Formula & Space group & System & Method & Remark & Result & experiment \\
\hline
FO$_{3}$SeY & P2$_{1}$/c & phosphorus-for-oxygen substitution (3-fold site), substitution level 1/12 & HSE06 & - & a-axis lattice constant 6.571 angstrom; lattice parameter b 8.570 angstrom; c-axis length 7.437 angstrom; d$_{avg}$ (doped site to nearest atom) 2.187 angstrom; relative change in volume per atom 22.49 % & - \\
AuY$_{3}$Zn$_{2}$ & P$\bar{3}$m1 & - & r²SCAN & - & a-axis lattice constant 5.049 angstrom; c-axis length 6.191 angstrom & - \\
MnSi$_{2}$VY & I$\bar{4}$m2 & - & GGA-PBEsol & doubtful & a-axis lattice constant 3.821 angstrom; c-axis length 10.69 angstrom; ρ$_{calc}$ 5.340 g/cm3; average nearest-neighbor distance 2.517 angstrom; minimum distance between any two atoms 2.405 angstrom & - \\
Sn7Ge4Si3 & Cm & Al substituting for Ge (next to 3 Ge and 1 Sn), 1 in 12 & r²SCAN & - & a-axis lattice constant 7.416 angstrom; lattice parameter b 4.282 angstrom; c-axis length 24.97 angstrom; mean dopant-site bond length (CN = 4) 2.598 angstrom; relative change in volume per atom -0.144 % & - \\
C$_{2}$HgIKN$_{2}$ & Cmcm & - & r²SCAN & - & a-axis lattice constant 4.445 angstrom; lattice parameter b 16.22 angstrom; c-axis length 9.686 angstrom & - \\
Al$_{3}$Au$_{2}$Y$_{3}$ & P$\bar{6}$2m & platinum-for-gold substitution, 25% Pt doping & r²SCAN & - & a-axis lattice constant 7.154 angstrom; c-axis length 4.010 angstrom; mean dopant-site bond length (CN = 9) 2.885 angstrom; relative change in volume per atom -0.926 % & - \\
Cu$_{2}$F$_{2}$SSeSr$_{2}$ & P4mm & - & r²SCAN & - & a-axis lattice constant 3.991 angstrom; c-axis length 8.772 angstrom & - \\
NbTe$_{4}$W & P$\bar{3}$m1 & - & r²SCAN+rVV10 & - & a-axis lattice constant 3.610 angstrom; c-axis length 28.19 angstrom & - \\
ClISn & Pnma & - & r²SCAN+rVV10 & - & a-axis lattice constant 8.525 angstrom; lattice parameter b 4.387 angstrom; c-axis length 10.15 angstrom & a = 8.42, b = 4.43, c = 10.04 Å (X-ray diffraction, on the paper's own axes) \\
BNi$_{6}$Si$_{2}$ & P31m & - & r²SCAN & - & a-axis lattice constant 6.060 angstrom; c-axis length 2.832 angstrom & - \\
C$_{5}$MoTi$_{4}$ & R$\bar{3}$m & boron-for-carbon substitution (site 1 of 3), substitution level 1/20 & r²SCAN & - & a-axis lattice constant 3.061 angstrom; c-axis length 37.74 angstrom; mean dopant-site bond length (CN = 6) 2.197 angstrom; relative change in volume per atom 0.579 % & - \\
O$_{6}$RhScSr$_{3}$ & R$\bar{3}$c & sodium-for-strontium substitution, substitution level 1/12 & r²SCAN & - & a-axis lattice constant 9.673 angstrom; c-axis length 11.01 angstrom; mean dopant-site bond length (CN = 8) 2.668 angstrom; relative change in volume per atom -0.378 % & - \\
MgPb$_{7}$Se$_{8}$ & C2/m & - & r²SCAN & - & a-axis lattice constant 28.24 angstrom; lattice parameter b 4.305 angstrom; c-axis length 7.509 angstrom; angle β between the conventional lattice vectors a and c 94.74 ° & - \\
PdSi$_{2}$ & Pnnm & - & r²SCAN & - & a-axis lattice constant 5.762 angstrom; lattice parameter b 5.952 angstrom; c-axis length 2.769 angstrom; ρ$_{calc}$ 5.684 g/cm3; average nearest-neighbor distance 2.398 angstrom; mean bond length at the Pd site for 8-fold coordination 2.546 angstrom & - \\
OS$_{2}$Sm$_{2}$ & P2$_{1}$/c & - & GGA-PBEsol & - & a-axis lattice constant 8.297 angstrom; lattice parameter b 6.990 angstrom; c-axis length 6.866 angstrom; ρ$_{calc}$ 6.422 g/cm3; average nearest-neighbor distance 2.477 angstrom; angle β between the conventional lattice vectors a and c 98.44 ° & - \\
Al$_{2}$O$_{7}$Si$_{2}$ & P2$_{1}$/c & - & HSE06 & - & a-axis lattice constant 4.740 angstrom; lattice parameter b 9.298 angstrom; c-axis length 5.361 angstrom; ρ$_{calc}$ 3.216 g/cm3; average nearest-neighbor distance 1.640 angstrom; angle β between the conventional lattice vectors a and c 103.8 ° & Al2O7Si2 (metakaolinite): density = 2.6 g/cm³ (298 K) \\
TaWSi4 & C2/m & Ge substituting for Si (next to 5 Si, 4 Ta and 1 W), 1 in 24 & r²SCAN & - & a-axis lattice constant 12.59 angstrom; lattice parameter b 3.245 angstrom; c-axis length 8.615 angstrom; mean dopant-site bond length (CN = 10) 2.676 angstrom; relative change in volume per atom 0.459 % & - \\
Sr2CrTaO6 & I4/m & - & r²SCAN & not the ground state & a-axis lattice constant 5.562 angstrom; c-axis length 7.918 angstrom & a = 5.583 Å (synchrotron X-ray powder diffraction) \\
CaMg$_{2}$S$_{3}$ & Immm & - & HSE06 & - & a-axis lattice constant 3.775 angstrom; lattice parameter b 5.438 angstrom; c-axis length 11.36 angstrom; ρ$_{calc}$ 2.633 g/cm3; average nearest-neighbor distance 2.611 angstrom; minimum distance between any two atoms 2.567 angstrom & - \\
ClO$_{4}$Sb$_{2}$Yb & P4/mmm & - & r²SCAN & - & a-axis lattice constant 3.707 angstrom; c-axis length 8.866 angstrom; ρ$_{calc}$ 7.033 g/cm3; average nearest-neighbor distance 2.266 angstrom; mean bond length at the Cl site for 20-fold coordination 3.486 angstrom & - \\
Ag$_{2}$BaS$_{3}$SeSn & P1 & copper-for-silver substitution (site 2 of 2), substitution level 1/8 & r²SCAN & - & a-axis lattice constant 6.436 angstrom; lattice parameter b 6.524 angstrom; c-axis length 6.519 angstrom; mean dopant-site bond length (CN = 5) 2.631 angstrom; relative change in volume per atom -0.587 % & - \\
BK$_{3}$P$_{2}$ & C2/c & selenium-for-phosphorus substitution, substitution level 1/8 & HSE06 & - & a-axis lattice constant 9.402 angstrom; lattice parameter b 9.040 angstrom; c-axis length 8.949 angstrom; d$_{avg}$ (doped site to nearest atom) 1.962 angstrom; relative change in volume per atom 0.773 % & - \\
monoclinic AlNbO$_{4}$ & C2/m & - & HSE06 & - & a-axis lattice constant 12.11 angstrom; lattice parameter b 3.761 angstrom; c-axis length 6.456 angstrom & a = 12.156, b = 3.735, c = 6.489 Å (X-ray powder diffraction, on the paper's own axes) \\
Cl$_{6}$Rb$_{2}$Se & Fm$\bar{3}$m & tungsten-for-selenium substitution, substitution level 1/4 & r²SCAN & - & a-axis lattice constant 10.07 angstrom; mean dopant-site bond length (CN = 6) 2.387 angstrom; relative change in volume per atom -0.095 % & - \\
HgSe$_{6}$Sn$_{5}$ & C2/m & silver-for-tin substitution (site 1 of 3), substitution level 1/15 & r²SCAN & - & a-axis lattice constant 7.244 angstrom; lattice parameter b 12.58 angstrom; c-axis length 7.322 angstrom; mean dopant-site bond length (CN = 6) 2.978 angstrom; relative change in volume per atom -0.763 % & - \\
HgPb$_{3}$Sn$_{2}$Te$_{6}$ & Pm & bismuth-for-lead substitution (site 2 of 3), substitution level 1/6 & r²SCAN & - & a-axis lattice constant 7.896 angstrom; lattice parameter b 4.509 angstrom; c-axis length 11.16 angstrom; mean dopant-site bond length (CN = 6) 3.183 angstrom; relative change in volume per atom -0.756 % & - \\
BeCd$_{2}$SeTe$_{2}$ & I$\bar{4}$m2 & copper-for-beryllium substitution, substitution level 1/5 & r²SCAN & - & a-axis lattice constant 4.297 angstrom; c-axis length 18.72 angstrom; mean dopant-site bond length (CN = 4) 2.606 angstrom; relative change in volume per atom 0.557 % & - \\
GaIn$_{2}$N$_{4}$Sc & R3m & cadmium-for-indium substitution (site 2 of 2), substitution level 1/8 & r²SCAN & - & a-axis lattice constant 3.200 angstrom; c-axis length 31.20 angstrom; mean dopant-site bond length (CN = 6) 2.361 angstrom; relative change in volume per atom 0.332 % & - \\
cubic Laves phase Co$_{2}$Ti & - & beryllium-for-cobalt substitution, substitution level 1/16 & r²SCAN & - & a-axis lattice constant 6.562 angstrom; mean dopant-site bond length (CN = 6) 2.268 angstrom; relative change in volume per atom -0.749 % & - \\
Ba$_{2}$PPd$_{6}$Si & R$\bar{3}$m & - & r²SCAN & - & a-axis lattice constant 6.567 angstrom; c-axis length 16.52 angstrom & - \\
CaCu2SiS4 & I-42m & - & r²SCAN & - & a-axis lattice constant 5.895 angstrom; c-axis length 9.000 angstrom & - \\
wurtzite OZn & P6$_{3}$mc & hafnium-for-zinc substitution, substitution level 1/18 & r²SCAN & - & a-axis lattice constant 3.280 angstrom; c-axis length 5.274 angstrom; mean dopant-site bond length (CN = 4) 1.967 angstrom; relative change in volume per atom 3.373 % & - \\